Measurements on unstrained BP (sphalerite, F-43m) find a density of 2.97 g/cm³ (theoretical (X-ray) density). GGA-PBEsol predicts that wurtzite boron phosphide in #186 (-2.4% biaxial strain in the (11-20) plane) has a lattice constant a of 3.128 Å, a lattice constant c of 5.148 Å, a mass per unit volume of 3.135 g/cc, a mean NN distance of 1.916 Å, a min. B–1NN distance of 1.916 Å and a longest B–X distance (X = first-shell neighbor) of 1.936 Å.

In the lab, Na3SbSe4 (I-43m) shows a = 7.48 Å (powder XRD). r²SCAN gives cubic Na3SbSe4 in I-43m a lattice constant a of 7.489 Å, a mass per unit volume of 4.006 g/cc, a mean NN distance of 2.711 Å, a min. Sb–1NN distance of 2.493 Å and a longest Sb–X distance (X = first-shell neighbor) of 2.493 Å.

r²SCAN gives SiSn in #187 (+2.25% biaxial strain in the (0001) plane) a lattice constant a of 4.327 Å, a lattice constant c of 6.950 Å, a mass per unit volume of 4.325 g/cc, a mean NN distance of 2.510 Å, a min. Sn–1NN distance of 2.643 Å and a longest Sn–X distance (X = first-shell neighbor) of 2.849 Å.

Measurements on Cd (P63/mmc) find a = 2.98, c = 5.63 Å (hcp, 298 K) and a density of 8642 kg/m³ (hcp, 299 K). GGA-PBEsol gives hcp cadmium in #194 a lattice constant a of 2.965 Å, a lattice constant c of 5.486 Å, a mass per unit volume of 8.936 g/cc and a mean NN distance of 2.965 Å.

Experiment gives unstrained TiC (Fm-3m) a = 4.32 Å and a density of 4.91 g/cm³ (293 K). GGA-PBEsol gives rock-salt titanium carbide in #225 (-1% uniaxial strain along [111]) a lattice constant a of 4.286 Å, a mass per unit volume of 5.052 g/cc, a mean NN distance of 2.143 Å, a min. C–1NN distance of 2.143 Å, a longest C–X distance (X = first-shell neighbor) of 2.143 Å and an average Poisson strain of 0.248 %.

Measurements on Zr3Al (Cu3Au type, Pm-3m) at ambient pressure find a = 4.372 Å. Measurements on Zr3Al (Pm-3m) at ambient pressure find a density of 5.971 g/cm³ (X-ray density). GGA-PBEsol gives Zr3Al in Pm-3m (at 2 GPa) a lattice constant a of 4.303 Å, a mass per unit volume of 6.266 g/cc, a mean NN distance of 3.043 Å, a min. Zr–1NN distance of 3.043 Å, a longest Zr–X distance (X = first-shell neighbor) of 3.043 Å and a volume strain εV of -1.792 %.

In experiments on Si2N2O (Cmc21), a = 8.872, b = 5.492, c = 4.849 Å (diffraction, on the paper's own axes). In experiments on Si2N2O (orthorhombic, Cmc21) at ambient pressure, the density is 2.81 g/cm³ (theoretical density). GGA-PBEsol gives Si2N2O in Cmc21 (at 12 GPa) a lattice constant a of 8.647 Å, a unit-cell parameter b of 5.237 Å, a lattice constant c of 4.718 Å, a mass per unit volume of 3.115 g/cc, a mean NN distance of 1.656 Å and a min. O–1NN distance of 1.624 Å.

GGA-PBEsol gives Al2AsSb in #115 (+0.75% biaxial strain in the (001) plane) a lattice constant a of 4.215 Å, a lattice constant c of 5.873 Å, a mass per unit volume of 3.988 g/cc, a mean NN distance of 2.539 Å, a min. As–1NN distance of 2.507 Å and a longest As–X distance (X = first-shell neighbor) of 2.507 Å.

Measurements on Cs2HgO2 (I4/mmm) find a = 4.35, c = 14.51 Å (diffraction). GGA-PBEsol gives Cs2HgO2 in #139 a lattice constant a of 4.388 Å, a lattice constant c of 14.42 Å, a mass per unit volume of 5.961 g/cc and a mean NN distance of 2.330 Å.

Measurements on AuIn2 (Fm-3m) find a = 6.51 Å (CaF2 type) and a density of 10.3 g/cm³. GGA-PBEsol predicts that AuIn2 in Fm-3m has a lattice constant a of 6.536 Å, a mass per unit volume of 10.15 g/cc and a mean NN distance of 2.830 Å.

GGA-PBEsol predicts that AlBP2 in #156 (-0.5% biaxial strain in the (11-20) plane) has a lattice constant a of 3.475 Å, a lattice constant c of 5.959 Å, a mass per unit volume of 2.648 g/cc, a mean NN distance of 2.072 Å, a min. P–1NN distance of 1.971 Å and a longest P–X distance (X = first-shell neighbor) of 2.361 Å.

GGA-PBEsol gives GaAl2P2As in Cm a lattice constant a of 12.97 Å, a unit-cell parameter b of 3.913 Å, a lattice constant c of 5.527 Å, a mass per unit volume of 3.410 g/cc, a mean NN distance of 2.377 Å and a β (conventional cell) of 115.2 °.

GGA-PBEsol predicts that SnGeO4 in #65 has a lattice constant a of 6.451 Å, a unit-cell parameter b of 6.562 Å, a lattice constant c of 3.058 Å, a mass per unit volume of 6.551 g/cc and a mean NN distance of 1.929 Å.

In the lab, LaH2 (Fm-3m) shows a = 5.669 Å (fcc) and a density of 5120 kg/m³, or 5.12 g/cm³. GGA-PBEsol predicts that cubic lanthanum dihydride has a lattice constant a of 5.595 Å, a mass per unit volume of 5.344 g/cc and a mean NN distance of 2.423 Å.

Experiment gives InN (P63mc) at ambient pressure a = 3.533, c = 5.692 Å. Experiment gives InN (wurtzite, P63mc) at ambient pressure a density of 6.88 g/cm³ (300 K). GGA-PBEsol gives indium nitride (at 5 GPa) a lattice constant a of 3.493 Å, a lattice constant c of 5.635 Å, a mass per unit volume of 7.186 g/cc, a mean NN distance of 2.128 Å, a min. In–1NN distance of 2.128 Å and a longest In–X distance (X = first-shell neighbor) of 2.137 Å.

Measurements on LiF (Fm-3m) at ambient pressure find a = 4.02 Å. Measurements on LiF (NaCl structure, Fm-3m) at ambient pressure find a density of 2.638 g/cm³. GGA-PBEsol predicts that lithium fluoride (at 20 GPa) has a lattice constant a of 3.767 Å, a mass per unit volume of 3.222 g/cc, a mean NN distance of 1.884 Å, a min. F–1NN distance of 1.884 Å, a longest F–X distance (X = first-shell neighbor) of 1.884 Å and a volume strain εV of -16.64 %.

Experimentally, NaI (Fm-3m) has a = 6.46 Å (rock-salt (B1), 298 K) and a density of 3.67 g/cm³. GGA-PBEsol predicts that NaI in Fm-3m has a lattice constant a of 6.408 Å, a mass per unit volume of 3.784 g/cc and a mean NN distance of 3.204 Å.

In experiments on RbO3Cl (R3m), a = 6.089, c = 8.174 Å and the density is 3.19 g/cm³ (given as specific gravity). r²SCAN predicts that RbO3Cl in #160 has a lattice constant a of 6.066 Å, a lattice constant c of 8.059 Å, a mass per unit volume of 3.277 g/cc and a mean NN distance of 1.805 Å.

Measurements on ScAu2Al (Fm-3m) find a = 6.526 Å (polycrystal, powder X-ray diffraction). GGA-PBEsol predicts that full-Heusler ScAu2Al has a lattice constant a of 6.508 Å, a mass per unit volume of 11.23 g/cc and a mean NN distance of 2.818 Å.

Experimentally, VB2 (P6/mmm) has a = 2.998, c = 3.056 Å (C32, V-rich) and a density of 5070 kg/m³, or 5.07 g/cm³. GGA-PBEsol predicts that AlB2-type vanadium diboride in #191 has a lattice constant a of 2.981 Å, a lattice constant c of 2.988 Å, a mass per unit volume of 5.242 g/cc, a mean NN distance of 1.907 Å, a min. V–1NN distance of 2.279 Å and a longest V–X distance (X = first-shell neighbor) of 2.279 Å.

Measurements on KZnF3 (Pm-3m) find a = 4.06 Å (perovskite, cubic or pseudocubic cell) and a density of 4.02 g/cm³ (perovskite). GGA-PBEsol gives perovskite potassium zinc fluoride a lattice constant a of 4.058 Å, a mass per unit volume of 4.012 g/cc, a mean NN distance of 2.197 Å and an average nearest-neighbor distance around Zn (CN = 6) of 2.029 Å.

As measured, unstrained SnS2 (P-3m1) has a density of 4.5 g/cm³ (288 to 298 K). As measured, unstrained SnS2 (berndtite C6, P-3m1) has a = 3.639, c = 5.868 Å. PBE+D3(BJ) predicts that 2H-SnS2 in P-3m1 (+0.5% biaxial strain in the (0001) plane) has a lattice constant a of 3.686 Å, a lattice constant c of 5.758 Å, a mass per unit volume of 4.481 g/cc, a mean NN distance of 2.588 Å, a min. S–1NN distance of 2.588 Å and a longest S–X distance (X = first-shell neighbor) of 2.588 Å.

GGA-PBEsol gives Nb3VN4 in #187 a lattice constant a of 2.918 Å, a lattice constant c of 10.79 Å, a mass per unit volume of 8.048 g/cc and a mean NN distance of 2.147 Å.

In experiments on RbBr (Fm-3m), a = 6.877 Å (diffraction) and the density is 3.36 g/cm³. GGA-PBEsol gives rock-salt rubidium bromide a lattice constant a of 6.848 Å, a mass per unit volume of 3.420 g/cc, a mean NN distance of 3.424 Å and an average nearest-neighbor distance around Br (CN = 6) of 3.424 Å.

As measured, PtAl (cubic, P213) at ambient pressure has a = 4.85 Å. As measured, PtAl (P213) at ambient pressure has a density of 12.8 g/cm³ (X-ray). GGA-PBEsol gives B20 PtAl (at 6 GPa) a lattice constant a of 4.823 Å, a mass per unit volume of 13.14 g/cc, a mean NN distance of 2.574 Å, a min. Al–1NN distance of 2.574 Å, a longest Al–X distance (X = first-shell neighbor) of 2.587 Å and a volume strain εV of -2.743 %.

GGA-PBEsol predicts that YZn in #166 has a lattice constant a of 4.976 Å, a lattice constant c of 6.103 Å, a mass per unit volume of 5.872 g/cc, a mean NN distance of 3.048 Å and an average nearest-neighbor distance around Zn (CN = 8) of 3.049 Å.

In the lab, LiNbO3 (R3c) shows a = 5.148, c = 13.863 Å (single crystal, congruent composition) and a density of 4.64 g/cm³ (298 K). GGA-PBEsol predicts that ferroelectric lithium niobate has a lattice constant a of 5.133 Å, a lattice constant c of 13.81 Å, a mass per unit volume of 4.673 g/cc, a mean NN distance of 1.917 Å, a min. Li–1NN distance of 2.051 Å and a longest Li–X distance (X = first-shell neighbor) of 2.238 Å.

r²SCAN gives TiNbMoAl5 in P4/mmm a lattice constant a of 3.915 Å, a lattice constant c of 8.219 Å, a mass per unit volume of 4.899 g/cc and a mean NN distance of 2.768 Å.

In the lab, Ca2Bi (I4/mmm) shows a = 4.72, c = 16.54 Å (X-ray diffraction). GGA-PBEsol predicts that Ca2Bi in #139 has a lattice constant a of 4.791 Å, a lattice constant c of 16.81 Å, a mass per unit volume of 4.977 g/cc and a mean NN distance of 3.229 Å.

GGA-PBEsol predicts that L10 NiCu in P4/mmm has a lattice constant a of 2.465 Å, a lattice constant c of 3.547 Å, a mass per unit volume of 9.418 g/cc and a mean NN distance of 2.465 Å.

When BPO4 (I-4) is measured, a = 4.341, c = 6.653 Å (H0_7) and the density is 2.804 g/cm³ (tetragonal, X-ray density, grown by chemical transport). GGA-PBEsol gives cristobalite-type boron phosphate a lattice constant a of 4.385 Å, a lattice constant c of 6.674 Å, a mass per unit volume of 2.738 g/cc and a mean NN distance of 1.478 Å.

When Nb3Sb (Pm-3n) is measured, a = 5.26 Å (powder) and the density is 9.126 g/cm³ (β-W). GGA-PBEsol gives Nb3Sb in Pm-3n a lattice constant a of 5.237 Å, a mass per unit volume of 9.261 g/cc, a mean NN distance of 2.696 Å, a min. Nb–1NN distance of 2.618 Å and a longest Nb–X distance (X = first-shell neighbor) of 3.207 Å.